First-principles data

With rVV10, we obtain for Cs2PdSe8 [I41/acd] a formation energy of -0.48 eV per atom.
In experiments on BaGd2CuO5 (Pnma), a = 12.321, b = 5.724, c = 7.226 Å (diffraction, on the paper's own axes). Calculations on Gd-211 (Gd-211) with r2SCANh yield a lattice constant a of 12.272 Å, a lattice constant b of 5.710 Å and a lattice constant c of 7.227 Å.
In experiments on Co2TiAl (Fm-3m), the formation enthalpy is -220 kJ/mol (powder, 298 K, high-temperature direct synthesis calorimetry). Calculations on L21 Co2TiAl with r²SCAN yield a formation energy of -0.61 eV per atom.
As measured, Mg3Bi2 (P-3m1) has a formation enthalpy of -36.5 kcal/mol. With MS2, we obtain for α-trimagnesium dibismuthide a formation energy of -0.22 eV per atom.
Experimentally, Na3Sb (P63/mmc) has a volume of 29.48 Å³/atom (diffraction). With optB88-vdW, we obtain for hexagonal Na3Sb [P63/mmc] a volume of 29.0 Å³ per atom.
With r2SCAN0, we obtain for CsTmZnTe3 [Cmcm] (remark: 4f levels left out) a computed least direct gap of 3.05 eV.
With r2SCANh, we obtain for inverse spinel cobalt ferrite [Imma] a computed least direct gap of 1.43 eV.
With revPBE+D3, we obtain for yttrium hexaboride [Pm-3m] a formation energy of -0.42 eV per atom.
Experimentally, ZnSb (Pbca) has a bulk modulus of 54.8 GPa (roughly, at 300 K, from ultrasonic elastic constants). With revPBE+D3, we obtain for orthorhombic zinc monoantimonide [Pbca] a bulk modulus of 59 GPa.
Experiment gives Zr (P63/mmc) a bulk modulus of 93.1 GPa (298 K, ultrasonic sound velocities). With B3LYP, we obtain for alpha-zirconium [P63/mmc] a bulk modulus of 96 GPa.
In the lab, ErAu2 (I4/mmm) shows a volume of 19.94 Å³/atom (diffraction). Calculations on ErAu2 [I4/mmm] with r²SCAN yield a volume of 20.2 Å³ per atom.
When Th3N4 (R-3m) is measured, the volume is 16.96 Å³/atom (diffraction). With LAK, we obtain for trithorium tetranitride [R-3m] a volume of 17.5 Å³ per atom.
In experiments on Cr5Ge3 (I4/mcm), a = 9.41, c = 4.78 Å (tetragonal). Calculations on Cr5Ge3 [I4/mcm] with PBE yield a lattice constant a of 9.366 Å and a lattice constant c of 4.747 Å.
Calculations on NbMn2 [P63/mmc] with PBEsol (remark: in its own antiferromagnetic order) yield a magnetic moment of 0.00 μB per atom.
When ZrGeTe4 (Cmc21) is measured, the volume is 29.04 Å³/atom (150 K, diffraction). With LAK, we obtain for ZrGeTe4 [Cmc21] a volume of 33.6 Å³ per atom.
When HgCr2S4 (Fd-3m) is measured, the saturation moment per atom is 0.78 μB (spinel, in a saturating field, metamagnetic, spiral order in zero field). With optB88-vdW, we obtain for spinel mercury thiochromite a magnetic moment of 0.86 μB per atom.